Lattice constant a: theory against experiment

UOsGa5 (P4/mmm)
- calculated, GGA-PBEsol: 4.325 Å
- experiment: 4.318 Å (HoGa5Co type)

cubic perovskite SrCoO3
- calculated, GGA-PBE: 3.832 Å
- calculated, GGA-PBEsol: 3.775 Å
- experiment: 3.835 Å (cubic perovskite, polycrystal, electrochemical synthesis)
- experiment: 3.855 Å (cubic perovskite)
- experiment: 3.836 Å (cubic perovskite, polycrystal, high-pressure synthesis)
- experiment: 3.829 Å (diffraction)

BePd2 (I4/mmm)
- calculated, GGA-PBEsol: 2.743 Å
- calculated, r²SCAN: 2.752 Å
- experiment: 2.75 Å (295 K, powder X-ray diffraction)

Ce2O2Te (I4/mmm)
- calculated, GGA-PBE: 4.046 Å
- calculated, GGA-PBEsol: 3.983 Å
- experiment: 4.079 Å (powder X-ray diffraction)

NbP (I41md)
- calculated, GGA-PBEsol: 3.319 Å
- calculated, GGA-PBE: 3.343 Å
- calculated, LDA: 3.303 Å
- calculated, r²SCAN: 3.336 Å
- experiment: 3.334 Å (β, NbAs type)
- experiment: 3.34 Å (β)
- experiment: 3.325 Å (NbP type, room-temperature phase)

cubic MnZrF6 (Fm-3m)
- calculated, GGA-PBEsol: 8.211 Å
- calculated, r²SCAN: 8.235 Å
- calculated, GGA-PBE: 8.308 Å
- calculated, HSE: 8.254 Å
- experiment: 8.17 Å (cubic, ordered ReO3 type, X-ray powder diffraction)
- experiment: 8.162 Å (ordered ReO3 type, cubic, 298 K)

L21 CrCo2In
- calculated, r²SCAN: 5.939 Å
- calculated, GGA-PBEsol: 5.884 Å
- experiment: 6.06 Å (298 K)
- experiment: 6.06 Å (Heusler)

cubic Cu2Se
- calculated, LDA: 5.665 Å
- calculated, r²SCAN: 5.779 Å
- experiment: 5.84 Å (berzelianite, approximately C1 type)